DFT results

formula & space group & system & functional & remark & highest-frequency Γ mode without LO–TO splitting [cm-1] & lab value \\
\hline
MnGa2S4 & I-4 & - & DFT-PBEsol & without LO-TO splitting & 353 & - \\
AuCu$_2$Zn & P4/mmm & - & PET-OMAD-S (machine-learned potential) & without LO-TO splitting & 205 & - \\
GdCuOSe & P4/nmm & +2.25% uniaxial strain along [100] & MACE-MPA-0 (machine-learned potential) & without LO-TO splitting & 464 & - \\
Pb3O4 & P21/c & - & DFT (LDA) & without LO-TO splitting & 624 & Pb3O4 (minium, P42/mbc): highest zone-centre phonon = 548 cm⁻¹ (powder, 295 K, micro-Raman) \\
In$_2$Al$_2$AsP$_3$ & P3m1 & - & PBEsol+SOC & without LO-TO splitting & 430 & - \\
epsilon-InSe & - & +1.12% shear strain between [1-100] and [0001] & PET-OMAD-S+D3(BJ) (machine-learned potential) & without LO-TO splitting & 229 & unstrained InSe (P-6m2): highest zone-centre phonon = 226 cm⁻¹ (Raman scattering) \\
Ag$_2$ZnAsS$_4$ & I$\bar{4}$2m & - & DFT-PBEsol & without LO-TO splitting & 295 & - \\
α-Ga$_2$O$_3$ & R$\bar{3}$c & - & DFT-r2SCAN & without LO-TO splitting & 700 & Ga2O3 (corundum, R-3c): highest zone-centre phonon = 686.7 cm⁻¹ (film, Raman scattering) \\
Ca$_2$AgAu$_4$Sb$_3$ & P$\bar{4}$m2 & - & DFT-r2SCAN & without LO-TO splitting & 192 & - \\
NbMo$_4$Pt$_2$Al & P$\bar{4}$m2 & - & DFT-HSE06 & without LO-TO splitting & 480 & - \\
Cd$_3$MgSe$_3$Te & P3m1 & - & DFT-r2SCAN & without LO-TO splitting & 305 & - \\
CuGaI$_4$ & I$\bar{4}$ & at 2 GPa & DFT-r2SCAN & without LO-TO splitting & 219 & - \\
NbNiGe & P$\bar{6}$2m & - & DFT-PBEsol & without LO-TO splitting & 305 & - \\
ordered Ge$_{0.625}$Si$_{0.375}$ & Pm & +3.6% biaxial strain in the (001) plane, other dimensions held & MACE-MPA-0 (machine-learned potential) & without LO-TO splitting & 306 & - \\
Al$_7$As$_2$Sb$_5$ & R3m & -2% uniaxial strain along [11-20] & PET-OMAD-S (machine-learned potential) & without LO-TO splitting & 352 & - \\
Ruddlesden–Popper Sr$_3$Ti$_2$O$_7$ & I4/mmm & -0.8% biaxial strain in the (001) plane & r2SCAN+D3(BJ)-ATM & without LO-TO splitting & 688 & - \\